Relaxed structures from a DFT study of O on Te's site in GeTe (R3m)

They can include metastable forms and reference structures, such as a clean host or a free molecule. Learned potentials proposed many of the starting structures, and made any amorphous part.

A periodic cell (Ge25OTe24, charge -2), relaxed in DD-RSH-CAM with forces of up to 0.21 eV/Å left:
50
Lattice="0 0 -10.8076 10.4285 6.0209 -3.6025 0 -12.0418 -3.6025" pbc="T T T"
Te 8.317 -7.221 -16.593
Te 10.392 -3.591 -16.577
Ge 6.166 -8.393 -14.453
Ge 10.342 -1.197 -14.426
Ge 10.18 -5.894 -13.718
Te 2.051 -5.991 -12.977
Te 6.27 -5.955 -12.954
Te 4.17 -2.375 -12.952
Te 8.321 -2.418 -12.984
Te 10.414 1.246 -12.95
Te 6.223 1.261 -12.952
Te 4.13 -9.588 -12.93
O 10.054 -5.802 -11.863
Ge 10.319 -3.979 -11.053
Ge 4.289 -7.16 -10.998
Ge 8.602 -6.964 -11.041
Ge 8.297 -0.097 -10.99
Ge 1.94 -10.664 -10.944
Ge 2.041 -3.579 -10.896
Ge 4.115 0.023 -10.923
Ge 10.201 3.628 -10.896
Ge 6.208 -3.65 -10.844
Te 2.057 -8.355 -9.376
Te 6.211 -1.172 -9.372
Te 2.065 -1.137 -9.401
Te 8.275 2.416 -9.403
Te 6.258 -8.367 -9.327
Te 4.13 -4.784 -9.341
Te 8.259 -4.785 -9.258
Te 10.375 -1.191 -9.333
Ge 4.193 -9.563 -7.385
Ge 10.386 1.159 -7.375
Ge 6.18 -6.024 -7.309
Ge 10.423 -6.011 -7.325
Ge 4.144 -2.407 -7.287
Ge 8.261 -2.364 -7.27
Ge 1.956 -6.017 -7.233
Ge 6.147 1.238 -7.238
Te 1.994 -3.53 -5.758
Te 6.184 -3.542 -5.773
Te 8.29 0.033 -5.766
Te 4.068 0.074 -5.791
Te 2.077 -10.798 -5.743
Te 4.117 -7.185 -5.744
Te 10.416 3.633 -5.734
Ge 1.993 -8.458 -3.736
Ge 4.13 -4.866 -3.66
Ge 6.281 -1.184 -3.702
Ge 8.292 2.47 -3.69
Ge 2.101 -1.241 -3.566

A periodic cell (Ge25OTe24, charge -3, net moment 1 μB), relaxed in DD-RSH-CAM with forces of up to 0.27 eV/Å left:
50
Lattice="0 0 -10.8076 10.4285 6.0209 -3.6025 0 -12.0418 -3.6025" pbc="T T T"
Te 8.318 -7.214 -16.554
Te 10.376 -3.605 -16.597
Ge 6.127 -8.439 -14.535
Ge 10.288 -1.123 -14.489
Te 4.137 -9.648 -12.959
Te 2.082 -6.034 -12.964
Te 8.313 -2.367 -12.98
Te 10.422 1.226 -12.956
Te 6.312 -6.014 -12.886
Te 4.223 -2.454 -12.904
Te 6.218 1.224 -12.908
Ge 4.346 -7.073 -11.115
Ge 6.141 -3.601 -10.958
Ge 8.255 -0.079 -10.964
Ge 4.015 0.018 -10.975
Ge 1.863 -10.651 -10.864
Ge 8.285 -7.037 -10.94
Ge 1.968 -3.549 -10.932
Ge 10.309 3.669 -10.776
O 0.461 -11.019 -9.559
Te 4.158 -4.805 -9.39
Te 2.014 -1.18 -9.371
Te 6.218 -1.186 -9.359
Te 10.414 -1.229 -9.365
Te 6.177 -8.439 -9.264
Te 2.121 -8.284 -9.331
Te 8.296 -4.809 -9.282
Te 8.305 2.388 -9.324
Ge 10.374 5.373 -8.861
Ge 0.111 -9.812 -8.012
Ge 6.318 -5.974 -7.487
Ge 10.336 -5.989 -7.374
Ge 10.307 1.119 -7.423
Ge 4.132 -9.559 -7.347
Ge 4.14 -2.426 -7.282
Ge 8.219 -2.367 -7.308
Ge 6.097 1.19 -7.274
Ge 1.98 -6.013 -7.229
Te 2.031 -10.836 -5.769
Te 6.218 -3.575 -5.778
Te 8.303 -0.002 -5.768
Te 4.172 -7.228 -5.714
Te 2.106 -3.633 -5.68
Te 4.079 0.013 -5.722
Te 10.368 3.577 -5.714
Ge 1.984 -8.45 -3.778
Ge 4.078 -4.843 -3.669
Ge 6.15 -1.234 -3.728
Ge 8.249 2.504 -3.65
Ge 1.882 -1.193 -3.646

A periodic cell (Ge25OTe24, charge -4), relaxed in DD-RSH-CAM with forces of up to 0.31 eV/Å left:
50
Lattice="0 0 -10.8076 10.4285 6.0209 -3.6025 0 -12.0418 -3.6025" pbc="T T T"
Ge 9.049 -4.723 -14.545
Te 0.02 -9.632 -12.975
Te 2.107 -6.033 -12.962
Te 8.396 4.837 -12.964
Te 4.17 -2.382 -12.936
Te 8.413 -2.387 -12.927
Te 6.303 1.2 -12.895
Te 6.223 -6.064 -12.837
Ge 4.369 -7.12 -11.049
Ge 4.153 -0.017 -10.997
Ge 6.186 -3.667 -10.916
Ge 2.086 -3.543 -10.922
Ge 8.281 -0.143 -10.908
Ge 6.119 3.498 -10.85
Ge 0.031 -7.141 -10.758
Ge 0.548 -11.631 -9.39
Te 2.106 -1.213 -9.395
Te 8.326 -4.859 -9.308
Te 0.035 -4.754 -9.284
Te 4.179 -4.805 -9.334
Te 6.231 -1.225 -9.332
Te 10.41 -1.234 -9.313
Te 4.114 2.373 -9.325
Te 2.112 -8.416 -9.177
Te 8.219 2.253 -9.243
O 9.655 5.028 -8.944
Ge 0.177 -9.688 -7.614
Ge 6.506 -5.99 -7.495
Ge 8.433 4.676 -7.521
Ge 6.404 1.216 -7.392
Ge 1.99 -6.157 -7.334
Ge 8.334 -2.516 -7.316
Ge 10.396 1.133 -7.318
Ge 4.199 -2.449 -7.156
Ge 0.022 -1.896 -6.882
Te 2.112 -10.814 -5.69
Te 4.198 -7.203 -5.667
Te 6.309 -3.643 -5.692
Te 8.371 -0.029 -5.713
Te 10.408 3.584 -5.69
Te 2.1 -3.542 -5.643
Te 4.252 0.021 -5.601
Te 6.202 3.565 -5.63
Ge 2.17 -0.906 -4.055
Ge 2.282 -8.345 -3.912
Ge 6.163 -1.173 -3.773
Ge 8.475 2.516 -3.834
Ge 4.272 2.44 -3.694
Ge 4.115 -4.785 -3.647
Ge 0.037 -0.041 -0.158

A periodic cell (Ge25OTe24, charge +2), relaxed in DD-RSH-CAM with forces of up to 0.15 eV/Å left:
50
Lattice="0 0 -10.8076 10.4285 6.0209 -3.6025 0 -12.0418 -3.6025" pbc="T T T"
Te 8.356 -7.211 -16.55
Ge 8.079 -4.689 -14.583
Ge 6.279 -8.367 -14.429
Ge 10.375 -1.261 -14.416
Te 10.424 1.176 -12.954
Te 0.029 -9.618 -12.934
Te 4.218 -9.59 -12.91
Te 2.053 -5.998 -12.878
Te 6.226 -5.944 -12.93
Te 4.118 -2.35 -12.931
Te 8.287 -2.385 -12.91
Te 6.234 1.225 -12.843
Ge 4.41 0.175 -10.975
Ge 2.05 -3.828 -10.893
Ge 4.075 -7.21 -10.792
Ge 8.258 -7.233 -10.782
Ge 6.24 -3.617 -10.797
Ge 10.359 -3.549 -10.761
Ge 8.314 0.034 -10.788
Te 2.067 -8.456 -9.295
Te 6.258 -8.402 -9.297
Te 4.174 -4.806 -9.273
Te 6.283 -1.168 -9.313
Te 8.288 -4.78 -9.244
Te 2.07 -1.129 -9.248
Te 8.335 2.455 -9.233
O 1.046 -0.701 -7.526
Ge 2.146 1.124 -7.423
Ge 2.086 -6.081 -7.271
Ge 10.363 -5.964 -7.286
Ge 0.066 -2.422 -7.348
Ge 4.09 -9.628 -7.187
Ge 6.244 -6.058 -7.246
Ge 4.083 -2.392 -7.227
Ge 8.342 -2.391 -7.212
Ge 6.286 1.199 -7.25
Ge 10.334 1.246 -7.173
Te 2.065 -10.814 -5.651
Te 0.005 -7.233 -5.699
Te 4.177 -7.209 -5.676
Te 2.087 -3.639 -5.728
Te 6.269 -3.608 -5.653
Te 4.168 0.026 -5.722
Te 8.33 0.005 -5.657
Te 10.391 3.625 -5.633
Ge 2.08 -8.492 -3.681
Ge 8.419 2.492 -3.728
Ge 4.077 -4.81 -3.622
Ge 2.112 -1.224 -3.611
Ge 6.2 -1.167 -3.638

A periodic cell (Ge25OTe24, charge +1, net moment 1 μB), relaxed in DD-RSH-CAM with forces of up to 0.40 eV/Å left:
50
Lattice="0 0 -10.8076 10.4285 6.0209 -3.6025 0 -12.0418 -3.6025" pbc="T T T"
Ge 8.251 -4.986 -14.657
O 9.067 -4.06 -13.405
Te 0.026 -9.658 -12.964
Te 6.227 -6.075 -12.98
Te 4.159 -2.434 -12.975
Te 8.33 4.633 -13.032
Te 2.105 -6.06 -12.913
Te 6.268 1.137 -12.921
Te 8.424 -2.182 -12.657
Ge 6.39 3.65 -10.97
Ge 4.189 -7.246 -10.892
Ge 4.166 -0.059 -10.914
Ge 2.111 -3.661 -10.849
Ge 6.325 -3.672 -10.841
Ge 10.371 -3.579 -10.799
Ge 8.339 -0.023 -10.75
Ge 0.013 -7.268 -10.748
Te 2.161 -8.459 -9.377
Te 2.131 -1.232 -9.355
Te 8.419 2.464 -9.383
Te 4.204 -4.861 -9.31
Te 0.028 -4.753 -9.259
Te 8.346 -4.843 -9.282
Te 6.267 -1.243 -9.338
Te 4.173 2.345 -9.288
Ge 2.312 1.302 -7.479
Ge 2.142 -6.066 -7.304
Ge 6.23 -6.096 -7.28
Ge 0.02 -2.525 -7.348
Ge 4.191 -2.471 -7.252
Ge 8.347 -2.464 -7.284
Ge 6.307 1.102 -7.257
Ge 8.349 4.772 -7.252
Te 2.113 -3.663 -5.775
Te 4.237 -0.006 -5.776
Te 6.334 3.593 -5.793
Te 0.062 -7.277 -5.709
Te 4.18 -7.265 -5.72
Te 6.294 -3.666 -5.734
Te 8.375 -0.082 -5.737
Ge 2.062 -8.493 -3.669
Ge 4.119 -4.919 -3.672
Ge 6.272 -1.254 -3.657
Ge 8.32 2.314 -3.709
Ge 0.011 -4.857 -3.593
Ge 2.099 -1.306 -3.585
Ge 4.17 2.325 -3.615
Te 0.007 -2.466 -2.084
Te 2.12 1.165 -2.078
Ge 0.063 -0.034 -0.056

A periodic cell (Ge25OTe24, charge -2), relaxed in DD-RSH-CAM with forces of up to 0.15 eV/Å left:
50
Lattice="0 0 -10.8076 10.4285 6.0209 -3.6025 0 -12.0418 -3.6025" pbc="T T T"
Te 8.421 -7.139 -16.512
Ge 6.167 -8.448 -14.474
Ge 10.393 -1.18 -14.393
Ge 9.339 -5.202 -14.086
Te 0.073 -9.556 -13.076
Te 2.104 -6.002 -12.985
Te 4.212 -2.397 -12.955
Te 6.3 1.244 -12.974
Te 4.151 -9.634 -12.939
Te 6.221 -6.038 -12.867
Te 8.376 -2.466 -12.941
Ge 1.594 -10.748 -11.008
Ge 4.343 -7.129 -11.005
Ge 8.342 -0.117 -11.005
Ge 2.072 -3.566 -10.918
Ge 4.124 0.053 -10.924
Ge 6.32 -3.675 -10.844
Ge 10.202 3.944 -10.425
Te 8.406 -4.829 -9.394
Te 6.282 -1.196 -9.388
Te 2.114 -1.15 -9.383
Te 2.059 -8.456 -9.337
Te 0.048 -4.776 -9.339
Te 4.191 -4.804 -9.337
Te 8.264 2.305 -9.313
O 9.698 5.368 -9.209
Ge 8.484 4.878 -7.676
Ge 4.276 -9.56 -7.402
Ge 0.132 -9.465 -7.356
Ge 6.358 -5.981 -7.353
Ge 8.24 -2.357 -7.371
Ge 2.105 -5.984 -7.324
Ge 10.408 1.25 -7.275
Ge 4.182 -2.4 -7.227
Ge 6.181 1.19 -7.185
Te 0.048 -7.198 -5.756
Te 4.251 -7.187 -5.784
Te 6.288 -3.571 -5.783
Te 2.155 -10.792 -5.731
Te 2.109 -3.597 -5.672
Te 4.094 0.013 -5.705
Te 8.344 0.004 -5.724
Te 6.287 3.623 -5.729
Ge 2.155 -8.421 -3.77
Ge 6.229 -1.15 -3.78
Ge 4.108 -4.812 -3.694
Ge 8.391 2.52 -3.674
Ge 2.18 -1.232 -3.578
Te 0.012 -2.389 -2.132
Ge 0.068 0.028 -0.143
